| Crystal | Space group | System | Method | Remark | Result | measured |
|---|---|---|---|---|---|---|
| Mo3GeSi5 | No. 44 | - | DFT (LDA) | - | density of states within about 0.2 eV of the Fermi energy 0.090 states/eV per atom | - |
| U2PN2 | No. 164 | - | optPBE-vdW | - | density of states within about 0.2 eV of the Fermi energy 1.764 states/eV per atom; spin polarization P close to the Fermi level 38.93 %; maximum site-projected spin moment 0.681 Bohr magnetons | ordered moment = 1.7 μB (for U, 4 K, neutron diffraction) |
| Nb4SnC2P | P-6m2 | - | DFT-HSE06 | - | density of states within about 0.2 eV of the Fermi energy 0.359 states/eV per atom | - |
| FeCo6Ni5 | No. 71 | (001) facet, 10.3 Å film | DFT-r2SCAN | - | density of states within about 0.2 eV of the Fermi energy 0.824 states/eV per atom; spin polarization P close to the Fermi level -71.92 %; maximum site-projected spin moment 2.992 Bohr magnetons | - |
| Y2Sc2CSb2 | I4/mmm | (100) surface, 4.4 Å film | DFT-HSE06 | - | density of states within about 0.2 eV of the Fermi energy 0.774 states/eV per atom | - |
| Sc3Pd2Cu | No. 123 | (110) facet, 4.6 Å film | DFT-r2SCAN | - | density of states within about 0.2 eV of the Fermi energy 0.836 states/eV per atom | - |
| ZrCo2Ni4 | - | film with its surfaces parallel to the (101) planes, about 11 Å thick (on the ordered crystal's own axes), with Pd for the outermost Ni | DFT-r2SCAN | - | density of states within about 0.2 eV of the Fermi energy 0.736 states/eV per atom; spin polarization P close to the Fermi level -48.09 %; maximum site-projected spin moment 2.064 Bohr magnetons | - |
| LaSnSe | No. 129 | - | DFT-HSE06 | - | density of states within about 0.2 eV of the Fermi energy 0.372 states/eV per atom | - |
| VHfNbC3 | No. 156 | (11-20) facet, 6.2 Å film | DFT-r2SCAN | - | density of states within about 0.2 eV of the Fermi energy 0.387 states/eV per atom | - |
| HfTiTa2Ge2 | I4mm | (100) surface, 7.6 Å film | DFT-r2SCAN | - | density of states within about 0.2 eV of the Fermi energy 0.989 states/eV per atom | - |
| Co4NiAl5 | P4/mmm | (110) surface, 6.0 Å film | HSEsol | - | density of states within about 0.2 eV of the Fermi energy 0.270 states/eV per atom | - |
| tantalum ditelluride | No. 187 | 2D sheet, 1 layer | DFT-r2SCAN | - | density of states within about 0.2 eV of the Fermi energy 0.875 states/eV per atom | - |
| Co3Ni | No. 59 | (100) facet, 11.9 Å film | TM | - | density of states within about 0.2 eV of the Fermi energy 0.757 states/eV per atom; spin polarization P close to the Fermi level -65.94 %; maximum site-projected spin moment 1.797 Bohr magnetons | - |
| SrMg2InSn | No. 107 | (100) facet, 11.7 Å film | DFT-HSE06 | - | density of states within about 0.2 eV of the Fermi energy 0.241 states/eV per atom | - |
| Zr2NbIn | - | film with its surfaces parallel to the (110) planes, about 12 Å thick, with Pb for the outermost In | DFT-HSE06 | - | density of states within about 0.2 eV of the Fermi energy 0.826 states/eV per atom | - |
| WPtNi | I4mm | - | vdW-DF-cx | - | density of states within about 0.2 eV of the Fermi energy 0.868 states/eV per atom; mean magnitude of the group velocity on the Fermi surface 3.831 10⁵ m/s | - |
| Pd2Te | - | film with its surfaces parallel to the (001) planes, about 12 Å thick, with Ni for the outermost Pd | DFT (LDA) | - | density of states within about 0.2 eV of the Fermi energy 0.701 states/eV per atom | - |
| Ca3Ni2Sn4 | No. 12 | - | BEEF-vdW | - | density of states within about 0.2 eV of the Fermi energy 0.550 states/eV per atom | - |
| RhAl6Ge2 | No. 189 | (10-10) facet, 11.6 Å film | DFT-PBEsol | - | density of states within about 0.2 eV of the Fermi energy 0.356 states/eV per atom | - |
| ScHfIr2 | No. 123 | (110) facet, 11.0 Å film | TM | - | density of states within about 0.2 eV of the Fermi energy 0.696 states/eV per atom | - |
| Ba2TaAs3 | No. 63 | (100) facet, 12.8 Å film | HISS | doubtful | density of states within about 0.2 eV of the Fermi energy 0.254 states/eV per atom | - |
| Hf2Ni2Ga | No. 127 | (100) facet, 10.3 Å film | DFT-PBEsol | - | density of states within about 0.2 eV of the Fermi energy 0.825 states/eV per atom | - |
| Pd2InAl | No. 123 | (110) facet, 17.3 Å film | MVS | - | density of states within about 0.2 eV of the Fermi energy 0.322 states/eV per atom | - |
| SrMg2Zn2In2 | No. 166 | (11-20) facet, 4.6 Å film | DFT-PBEsol | doubtful | density of states within about 0.2 eV of the Fermi energy 0.646 states/eV per atom | - |
| hcp ruthenium | No. 194 | - | DFT-HSE06 | - | density of states within about 0.2 eV of the Fermi energy 0.646 states/eV per atom; mean magnitude of the group velocity on the Fermi surface 7.944 10⁵ m/s | - |
| BaSr2Ca3 | No. 123 | (110) facet, 6.5 Å film | DFT-HSE06 | - | density of states within about 0.2 eV of the Fermi energy 1.133 states/eV per atom | - |
| CoNiCu | No. 129 | (100) facet, 6.2 Å film | DFT-r2SCAN | - | density of states within about 0.2 eV of the Fermi energy 0.688 states/eV per atom; spin polarization P close to the Fermi level -57.93 %; maximum site-projected spin moment 2.018 Bohr magnetons | - |
| ZrTi2Nb6 | No. 12 | (010) facet, 6.9 Å film | HSE12s | - | density of states within about 0.2 eV of the Fermi energy 1.085 states/eV per atom | - |
| Au7Ag2 | No. 162 | - | DFT-HSE06 | - | density of states within about 0.2 eV of the Fermi energy 0.221 states/eV per atom | - |
| Sr2Pd4P3 | No. 119 | (100) facet, 6.3 Å film | DFT-HSE06 | - | density of states within about 0.2 eV of the Fermi energy 0.340 states/eV per atom | - |
| Mg2NiSi | No. 194 | (11-20) facet, 8.2 Å film | DFT-r2SCAN | - | density of states within about 0.2 eV of the Fermi energy 0.237 states/eV per atom | - |
| PdAu4Ag4 | No. 139 | (100) facet, 8.6 Å film | AM05 | doubtful | density of states within about 0.2 eV of the Fermi energy 0.355 states/eV per atom | - |